Calculated properties

Q: What does PET-MAD-S 1.6 (machine-learned potential) give for Ti7In (Fm-3m) (remark: without LO-TO splitting)?
A: The maximum zone-center phonon frequency (no LO-TO splitting) is 235 cm⁻¹.

Task: estimate the DFT (r2SCAN) result for IrPt2 (P-3m1).
Answer: a-axis length 2.780 Å, unit-cell edge length c 6.714 Å, ρ 21.52 g cm⁻³ and nearest-neighbor distance averaged over all atoms 2.729 Å

Task: estimate the hybrid DFT (HSE06) result for AgAuCuSbTe4 (P222).
Answer: mean atomic volume 27.2 Å³/atom

Q: What does hybrid DFT (HSE06) give for NbAuAl2 (P4/mmm) (on the lattice of NbRhAl2)?
A: The density of states within about 0.2 eV of the Fermi energy is 0.281 states/eV per atom and the average vF is 6.620 10⁵ m/s.

Q: What does DFT (r2SCAN) give for Cs2SrCaI6 (Fm-3m) (remark: without LO-TO splitting)?
A: The maximum zone-center phonon frequency (no LO-TO splitting) is 182 cm⁻¹.

Q: What does vdW-DF3-opt2 give for SrCd2F6 (P-31m) (remark: without LO-TO splitting)?
A: The maximum zone-center phonon frequency (no LO-TO splitting) is 402 cm⁻¹.

Q: What does PBE0 give for Cd2Zn3O5 (R3m) (with the lattice vectors of Mg2Zn3O5)?
A: The calculated smallest valence-to-conduction band gap at the same k-point is 2.181 eV.
Experimentally, Cd0.4Zn0.6O (alloy, wurtzite, P63mc) has an optical gap of 2.95 eV (direct, electrodeposited polycrystalline film, optical transmission).

Task: estimate the PBEsol+DMFT result for TiNb2Ru (F-43m) (external pressure of 9 GPa).
Answer: long-time d-shell moment in the paramagnet (maximum over sites) 0.136 Bohr magnetons, largest instantaneous d-shell moment m_inst 1.746 Bohr magnetons and quasiparticle mass enhancement 1.127

Task: estimate the PET-OMat-S+D3(BJ) (machine-learned potential) result for LiCuGa2Se2S2 (C2) ((010) in-plane biaxial strain of -1.2%).
Answer: lowest optical-branch frequency at the BZ center (negative for an imaginary mode) 66.51 cm⁻¹

Q: What does hybrid DFT (HSE06) give for FeIr3 (R-3m)?
A: The mean atomic volume is 13.8 Å³/atom.

Task: estimate the DFT (r2SCAN) result for K2Li4BiAs (Pmm2).
Answer: harmonic average of the effective mass of holes over crystal directions 0.308 mₑ, maximum zone-centre phonon frequency ω_max of the modelled cell 428.5 cm⁻¹ and mixing enthalpy with respect to Pmmn KLi2As and Pmmn KLi2Bi 12.44 meV/atom

Q: What does hybrid DFT (HSE06) give for In3AlP4 (Pm)?
A: The calculated smallest valence-to-conduction band gap at the same k-point is 1.944 eV.
As measured, In3AlP4 (alloy, P63mc) has a band gap of 2.05 eV (nanostructure, 300 K, cathodoluminescence).

Task: estimate the r2SCAN+SOC result for SrAl2PtPb (I4mm).
Answer: density of states within about 0.2 eV of the Fermi energy 0.337 states/eV per atom

Q: What does DFT-PBEsol give for Y2Sc6C (Fm-3m) (with the lattice vectors of Y2Sc6O)?
A: The nearest-neighbor distance averaged over all atoms is 2.486 Å and the mean C-site bond distance (CN = 6) is 2.256 Å.

Q: What does DFT-PBEsol give for NaAgAlF6 (C2) (remark: doubtful: two programs disagree under PBEsol)?
A: The density of states within about 0.2 eV of the Fermi energy is 0.742 states/eV per atom.

Q: What does DFT (LDA) give for Ba2Pd3P (Pmm2)?
A: The density of states within about 0.2 eV of the Fermi energy is 0.536 states/eV per atom.